Simulation summary

crystal, space group, case, functional, remark, highest zone-center phonon [cm-1], experimental value
wurtzite GaN, P63mc, +1.5% biaxial strain in the (0001) plane, r2SCAN+D3(BJ)-ATM, without LO-TO splitting, 690, "unstrained GaN (P63mc): highest zone-centre phonon 692 cm⁻¹ (300 K, inelastic x-ray scattering)"